MoWS4 (No. 187) by rSCAN → theoretical widest gap near the Fermi level 0.983 eV, theoretical gap between filled and empty levels 0.983 eV; vs lab value: MoWS4 (alloy, P63/mmc): band gap 1.4 eV (photoluminescence at ambient conditions)
α-cristobalite SiO2 (P41212), neutral O vacancy, 24-atom cell by B3LYP → theoretical widest gap near the Fermi level 7.312 eV, theoretical gap between filled and empty levels 7.312 eV; vs lab value: undoped SiO2 (phase not stated): band gap 9.0 eV (300 K)
zinc(II) sulfide (No. 8), neutral sulfur-on-zinc antisite (S_Zn) (site 5 of 5), 30-atom supercell by PBEsol → theoretical widest gap near the Fermi level 1.113 eV, theoretical gap between filled and empty levels 1.113 eV; vs lab value: undoped ZnS (β (cubic)): band gap 3.6 eV (direct)
Ga3Al2P2As3 (No. 44), substitutional iron on the gallium site (Fe_Ga) (site 2 of 2), dopant: Fe, 16.7% by HSE06 → theoretical widest gap near the Fermi level 0.680 eV, theoretical gap between filled and empty levels 0.680 eV, net spin moment of the cell 5 μB, largest spin moment on one atom 3.734 μB
MgZnO2 (P3m1) by HSE06 → theoretical widest gap near the Fermi level 3.018 eV, theoretical gap between filled and empty levels 3.018 eV; vs lab value: MgZnO2 (alloy, P63mc): band gap 4.5 eV (film)
InGa3O6 (R3) by PBE → theoretical widest gap near the Fermi level 2.383 eV, theoretical gap between filled and empty levels 2.383 eV; vs lab value: (In0.25Ga0.75)2O3 (alloy): band gap 4.55 eV (film)
TiSi4C5 (No. 160), neutral carbon interstitial (C_i), 40-atom supercell by r²SCANh → theoretical widest gap near the Fermi level 1.366 eV, theoretical gap between filled and empty levels 1.366 eV
SiGe3C4 (No. 215), substitutional bismuth on the silicon site (Bi_Si), 1 in every 4 substituted by HSE06 → theoretical widest gap near the Fermi level 2.208 eV, theoretical gap between filled and empty levels 0.000 eV
cubic barium difluoride, substitutional cesium on the barium site (Cs_Ba), dopant: Cs, 12.5% by PBEsol+D3 → theoretical widest gap near the Fermi level 6.750 eV, theoretical gap between filled and empty levels 0.000 eV; vs lab value: undoped BaF2 (Fm-3m): band gap 10.6 eV (probably a direct gap, at 298 K, by two-photon absorption)
4H-germanium carbide (No. 186), neutral vacancy on the carbon sublattice (V_C) (site 2 of 2), (0001)-oriented, in-plane biaxial strain of -2%, supercell size 32 atoms by HSE06+D3(BJ) → theoretical widest gap near the Fermi level 0.303 eV, theoretical gap between filled and empty levels 0.000 eV
β-moly disilicide by HSE06 → theoretical widest gap near the Fermi level 0.573 eV, theoretical gap between filled and empty levels 0.573 eV
InAl5P6 (No. 156), neutral vacancy on the phosphorus sublattice (V_P) (site 2 of 6), 48-atom supercell by RPBE (remark: doubtful: the moment doesn't fit the electron count, so bands are partly filled on this k-mesh) → theoretical widest gap near the Fermi level 0.303 eV, theoretical gap between filled and empty levels 0.000 eV
CSiO4 (No. 109), substitutional phosphorus on the oxygen site (P_O) (1-fold site), 1 in every 16 substituted by HSEsol → theoretical widest gap near the Fermi level 2.126 eV, theoretical gap between filled and empty levels 0.391 eV, net spin moment of the cell 1 μB, largest spin moment on one atom 0.268 μB
B3 aluminum monophosphide, substitutional gallium on the aluminum site (Ga_Al), 1 in every 16 substituted by HSE06@PBE → theoretical widest gap near the Fermi level 2.335 eV, theoretical gap between filled and empty levels 2.335 eV; vs lab value: undoped AlP (F-43m): band gap 2.52 eV
PtPdSe2S2 (No. 2) by rev-vdW-DF2 → theoretical widest gap near the Fermi level 0.319 eV, theoretical gap between filled and empty levels 0.319 eV
hafnium trisulphide (No. 11), substitutional vanadium on the hafnium site, +1.5% biaxial strain in the (001) plane, 1/8 doping by PBE+D3(BJ) → theoretical widest gap near the Fermi level 0.689 eV, theoretical gap between filled and empty levels 0.689 eV; vs lab value: undoped HfS3 (ZrSe3 type, P21/m): optical gap 2.8 eV (optical absorption)
SiGe (No. 10), substitutional bismuth on the germanium site (Bi_Ge) (next to 1 Ge and 3 Si), 1 in every 12 substituted by r2SCAN → theoretical widest gap near the Fermi level 0.364 eV, theoretical gap between filled and empty levels 0.000 eV; vs lab value: Si0.5Ge0.5 (alloy, amorphous): optical gap 1.43 eV (film, hydrogenated a-Si,Ge:H, about 50 at.% Ge, magnetron sputtered, Tauc plot)
GaBAs2 (No. 115), substitutional silicon on the gallium site (Si_Ga), dopant: Si, 10% by LDA → theoretical widest gap near the Fermi level 0.416 eV, theoretical gap between filled and empty levels 0.000 eV
antiperovskite Na3OCl, substitutional phosphorus on the oxygen site (P_O), dopant: P, 25% by PBEsol0 → theoretical widest gap near the Fermi level 1.671 eV, theoretical gap between filled and empty levels 0.000 eV, net spin moment of the cell 1 μB, largest spin moment on one atom 0.390 μB
aluminium sulphide (No. 167), neutral sulfur interstitial (S_i), 30-atom supercell by revPBE → theoretical widest gap near the Fermi level 1.599 eV, theoretical gap between filled and empty levels 1.599 eV; vs lab value: undoped Al2S3 (α, P61): band gap 4.1 eV (300 K)
InYAl2N4 (No. 111), neutral vacancy on the yttrium sublattice (V_Y), 32-atom supercell by HSE06 (remark: doubtful) → theoretical widest gap near the Fermi level 0.715 eV
WMo3S8 (No. 187) by LDA → theoretical widest gap near the Fermi level 0.830 eV, theoretical gap between filled and empty levels 0.830 eV
InCl (Cmcm), Cd substituting for In, 12.5% Cd by HSE06 → theoretical widest gap near the Fermi level 0.425 eV, theoretical gap between filled and empty levels 0.238 eV, net spin moment of the cell 1 μB, largest spin moment on one atom 0.229 μB
Ga4Se3S, substitutional lead on the gallium site (Pb_Ga) (site 4 of 4) in a sheet, 1 in every 16 substituted by PBEsol → theoretical widest gap near the Fermi level 1.372 eV, theoretical gap between filled and empty levels 0.000 eV